Calculated properties

1. MgAl₂SeS₂Te (space group P1): DFT-PBEsol (remark: without LO-TO splitting) ω_max(Γ) 425 cm-1
2. RbLiS (space group P4/nmm): PET-OMAD-S (machine-learned potential) (remark: without LO-TO splitting) ω_max(Γ) 382 cm-1
3. tristrontium aluminate (space group I4/mmm), (001) plane strained biaxially by +1.6%: DFT-PBEsol (remark: without LO-TO splitting) ω_max(Γ) 733 cm-1
4. W₃Fe (space group Fm3̄m): DFT (r2SCAN) (remark: not the ground state; without LO-TO splitting) ω_max(Γ) 214 cm-1
5. Zr3HfCN3 (space group I4mm): DFT-PBEsol (remark: without LO-TO splitting) ω_max(Γ) 585 cm-1
6. Z-phase TaCrN, +1.5% biaxial strain in (001), no Poisson relaxation: hybrid DFT (HSE06) (remark: without LO-TO splitting) ω_max(Γ) 586 cm-1
7. Sr₆S₅Se (space group C2/m), (001) plane strained biaxially by +2.25%: DFT (r2SCAN) (remark: without LO-TO splitting) ω_max(Γ) 231 cm-1
8. Cd6S5Se (space group P31m): Stillinger-Weber (force field) (remark: without LO-TO splitting) ω_max(Γ) 378 cm-1
9. ScRh₃ (space group Pm3̄m): PET-OMat-S (machine-learned potential) (remark: without LO-TO splitting) ω_max(Γ) 239 cm-1
10. Li2TiCl6 (space group R-3), on the lattice of Li2HfCl6: SevenNet-l3i5+D3(BJ) (machine-learned potential) (remark: without LO-TO splitting) ω_max(Γ) 362 cm-1
11. GeSbTe₃ (space group P2₁/m): rVV10 (remark: without LO-TO splitting) ω_max(Γ) 168 cm-1
12. chalcopyrite ZnGeAs2 (space group I-42d), -2% uniaxial strain along [100]: hybrid DFT (HSE06) (remark: without LO-TO splitting) ω_max(Γ) 280 cm-1; vs experimental value: unstrained ZnGeAs2 (I-42d): highest zone-centre phonon = 276 cm⁻¹ (room-temperature micro-Raman)
13. ordered Hg₀.₅Zn₀.₅Se (space group I4̄2d), at 4.5 gigapascals: DFT (r2SCAN) (remark: without LO-TO splitting) ω_max(Γ) 246 cm-1
14. Hf₂TiS₂Se₄ (space group P3m1): rVV10 (remark: without LO-TO splitting) ω_max(Γ) 313 cm-1
15. LiZnSH (space group R-3m): PET-MAD-S 1.6 (machine-learned potential) (remark: without LO-TO splitting) ω_max(Γ) 1688 cm-1
16. chalcopyrite copper thiogallate, (001) plane strained biaxially by -1.5%: DFT-PBEsol (remark: without LO-TO splitting) ω_max(Γ) 364 cm-1; vs experimental value: unstrained CuGaS2 (chalcopyrite, I-42d): highest zone-centre phonon = 372 cm⁻¹ (Raman spectroscopy)
17. BeCd4Se3Te2 (space group Imm2), at 2 GPa: PET-OMat-S (machine-learned potential) (remark: without LO-TO splitting) ω_max(Γ) 442 cm-1
18. Ca₂FeCo₃Si₂P₂ (space group C2), (001) plane strained biaxially by +2.4%: DFT-PBEsol (remark: without LO-TO splitting) ω_max(Γ) 401 cm-1
19. 1T-hafnium(IV) selenide, -0.5% strain applied along the [0001] axis: rev-vdW-DF2 (remark: without LO-TO splitting) ω_max(Γ) 215 cm-1
20. Ti₃MoRu₂ (space group P4/mmm), at the lattice parameters of Zr₃MoRu₂: hybrid DFT (HSE06) (remark: without LO-TO splitting) ω_max(Γ) 300 cm-1
21. LaNiO2 (space group P4/mmm), -1% biaxial strain in the (100) plane: SevenNet-0 (machine-learned potential) (remark: without LO-TO splitting) ω_max(Γ) 454 cm-1
22. ordered ZnSn₀.₅Si₀.₅N₂ (space group I4̄), +2% biaxial strain in (001), no Poisson relaxation: r2SCAN+D3(BJ) (remark: without LO-TO splitting) ω_max(Γ) 773 cm-1
23. CdBe₃S₃Se (space group Pmm2), +3% uniaxial deformation along [100], cell otherwise fixed: MACE-MPA-0 (machine-learned potential) (remark: without LO-TO splitting) ω_max(Γ) 558 cm-1
24. Al3PSb2 (space group P3m1), on the lattice of Ga3PSb2: DFT-PBEsol (remark: without LO-TO splitting) ω_max(Γ) 422 cm-1